First-principles data

PtRuSi2Zr (I-4m2, No. 119); SevenNet-0 (machine-learned potential) (remark: without LO-TO splitting); top zone-centre optical mode 495 cm^-1
MoRuTi2 (P4/mmm, No. 123); PBEsol (remark: without LO-TO splitting); top zone-centre optical mode 331 cm^-1
hcp silver, +3% uniaxial strain along [1-100]; revPBE (remark: without LO-TO splitting); top zone-centre optical mode 168 cm^-1
cubic rhenium trioxide, -2.25% uniaxial strain along [110]; PBEsol (remark: without LO-TO splitting); top zone-centre optical mode 752 cm^-1
rock-salt ScSb (Fm-3m), +1% biaxial strain in the (110) plane; r2SCAN (remark: without LO-TO splitting); top zone-centre optical mode 209 cm^-1
cubic niobium carbide, at 2 GPa; PBEsol (remark: without LO-TO splitting); top zone-centre optical mode 549 cm^-1; vs observed: NbC (Fm-3m) at ambient pressure: zone-centre TO phonon = 17 THz (zone-centre optical mode, TO and LO not distinguished)
wurtzite aluminum nitride, at 5 GPa; PBEsol (remark: without LO-TO splitting); top zone-centre optical mode 734 cm^-1; vs observed: AlN (F-43m): highest zone-centre phonon = 646 cm⁻¹ (film, infrared spectroscopic ellipsometry)
CdHgSe2 (R3m, No. 160); PBEsol (remark: without LO-TO splitting); top zone-centre optical mode 181 cm^-1
CHfNTi (P3m1, No. 156); r2SCAN (remark: without LO-TO splitting); top zone-centre optical mode 725 cm^-1
Al4As3P (R3m, No. 160); PET-OMat-S (machine-learned potential) (remark: without LO-TO splitting); top zone-centre optical mode 427 cm^-1
CaNi2P2 (I4/mmm); PBEsol (remark: without LO-TO splitting); top zone-centre optical mode 379 cm^-1
NaYS2 (R-3m); PBEsol (remark: without LO-TO splitting); top zone-centre optical mode 272 cm^-1; vs observed: highest zone-centre phonon = 279 cm⁻¹ (powder, Raman)